Computed values

1. Sc$_{3}$Ag$_{3}$Sb$_{4}$ (I$\bar{4}$3d, cubic): HSE computed direct gap E$_{g}$^dir 1.00 eV, bandgap calculated with spin–orbit coupling (SOC) 0.69 eV, computed direct band gap with SOC 0.89 eV
2. Eu$_{6}$SeO$_{12}$ (R$\bar{3}$, rhombohedral): HSE computed direct gap E$_{g}$^dir 3.06 eV
3. CsNaLiBr3 (Cmcm): r2SCAN+rVV10 computed direct gap E$_{g}$^dir 5.21 eV
4. K$_{2}$Y(CO$_{3}$)(PO$_{4}$) (P2$_{1}$/m, monoclinic): HSE computed direct gap E$_{g}$^dir 6.32 eV, bandgap calculated with spin–orbit coupling (SOC) 6.27 eV
5. LaAgSe2 (P-421m): HSE computed direct gap E$_{g}$^dir 1.91 eV, bandgap calculated with spin–orbit coupling (SOC) 1.91 eV
6. AlCrSe$_{3}$ (Pnma, orthorhombic): HSE computed direct gap E$_{g}$^dir 1.93 eV
7. BaIn$_{2}$Se$_{4}$ (Fddd, orthorhombic): HSE computed direct gap E$_{g}$^dir 2.67 eV, bandgap calculated with spin–orbit coupling (SOC) 2.54 eV [measured: band gap 2.62 eV (single crystal, 11 K, optical energy gap)]
8. RbPbVS4 (P21/m): HSE computed direct gap E$_{g}$^dir 2.50 eV, bandgap calculated with spin–orbit coupling (SOC) 2.36 eV, computed direct band gap with SOC 2.42 eV
9. MgFeNpO₆ (P3̄1c, trigonal): HSE computed direct gap E$_{g}$^dir 2.67 eV, bandgap calculated with spin–orbit coupling (SOC) 2.49 eV
10. AcV3(BO3)4 (R3): HSE computed direct gap E$_{g}$^dir 3.10 eV, bandgap calculated with spin–orbit coupling (SOC) 2.98 eV
11. 51R-SiC (R3m): HSE computed direct gap E$_{g}$^dir 4.17 eV, bandgap calculated with spin–orbit coupling (SOC) 2.92 eV [measured: SiC (3C, F-43m): smallest direct gap 6.0 eV (298 K); SiC (phase not stated): band gap 3.26 eV]
12. Sr$_{3}$Se$_{2}$I$_{2}$ (C2/m, monoclinic): HSE computed direct gap E$_{g}$^dir 3.87 eV, bandgap calculated with spin–orbit coupling (SOC) 3.48 eV, computed direct band gap with SOC 3.80 eV